Calculated properties

As measured, Cu3 S3 Y1 (trigonal, P-3) has a band gap of 1.78 eV (conductivity). We ran HSE06 on Cu3 S3 Y1 (space group P-31m, no. 162) and found that its calculated bandgap is 2.25 eV.

We ran r2SCAN+rVV10 on chalcopyrite ZnGeSb2 and found that its ΔE(VB1–VB2) is 0.00 eV.

Experiment gives Lu2Si2O7 (C2/m) an optical gap of 7.15 eV (10 K, exciton peak in synchrotron VUV luminescence excitation). We ran GW (G₀W₀@r2SCAN) on Lu2Si2O7 (space group P21/c) and found that its calculated minimum direct band gap is 7.79 eV, its quasiparticle residue at the top of the valence band is 0.80, its renormalisation factor Z at the conduction-band minimum is 0.86, its calculated band gap in the presence of spin-orbit coupling is 7.60 eV and its calculated minimum vertical band gap in the presence of SOC is 7.70 eV.

We ran r2SCAN on Ag2 Ba4 In1 (space group R-3m, no. 166) and found that its distance between the nearest barium and indium atoms is 3.53 angstrom and its distance between the nearest barium and silver atoms is 3.54 angstrom.

We ran r2SCAN on Ga1 In2 Sc3 (space group P4/mmm, no. 123) and found that its magnitude of the Ga quadrupole coupling constant is 37.1 MHz and its highest Ga NQR frequency is 18.6 MHz.

When Ge2 Pd3 Y2 (space group C2/m, no. 12) is calculated with r2SCAN (remark: metallic, and in good metals electrons carry most of the heat), the Pugh ratio (K/G) is 2.61, the longitudinal wave velocity is 4.69 km/s, the transverse sound velocity is 2.37 km/s, the Debye-averaged speed of sound is 2.65 km/s, the T_Debye is 297 K and the κ_min is 0.74 W/m-K.

We ran r2SCAN on N3 P1 Ti4 (space group P6_3/mmc, no. 194) and found that its V_zz(P) is -2.94 ×10²¹ V/m² and its asymmetry parameter of the electric field gradient at P is 0.00.

When Ba3 Sb4 Se9 (space group P2_1/c, no. 14) is calculated with r2SCAN+rVV10, the electron effective mass m_n* (density of states) is 1.9 m₀, the effective density of states in the conduction band at 300 K is 6.6e+19 per cm³, the E_CB2 − E_CB1 is 0.00 eV, the hole effective mass is 3.7 m₀, the density of states effective mass of holes is 6.2 m₀ and the valence-band effective DOS at 300 K is 3.9e+20 per cm³.

When Mg3BiSb (space group P3m1) is calculated with r2SCAN+rVV10 shifted to the HSE06 gap, the refractive index extrapolated to infinite wavelength is 3.66, the high-frequency dielectric constant ε_∞ is 13.4, the refractive index at 589 nm is 4.63, the long-wavelength refractive-index anisotropy is 0.240, the birefringence at 589 nm is 0.401 and the lowest photon energy with direct absorption coefficient α_dir ≥ 1 μm⁻¹ is 1.38 eV.

When Eu2 Pb1 S3 (space group P-3m1, no. 164) is calculated with r2SCAN+rVV10, the V/N is 25.6 Å³/atom.

When Al1 Zn1 Zr2 (space group Cmmm, no. 65) is calculated with r2SCAN, the plasma energy ħω_p is 4.01 eV, the square root of the mean-square Fermi velocity is 4.02 ×10⁵ m/s, the ρ_0λ product is 13.4 ×10⁻¹⁶ Ω m², the smallest principal plasma frequency is 2.92 eV, the Drude plasma energy (maximum over directions) is 4.68 eV and the ρλ along the most favorable axis is 10.0 ×10⁻¹⁶ Ω m².

We ran r2SCAN on Ca1 Ga2 Mg6 (space group P4/mmm, no. 123) and found that its V_zz(Ca) is 0.66 ×10²¹ V/m², its asymmetry parameter of the electric field gradient at Ca is 0.00, its magnitude of the Ca quadrupole coupling constant is 0.653 MHz, its highest Ca NQR frequency is 0.140 MHz and its V_zz(Ga) is 0.03 ×10²¹ V/m².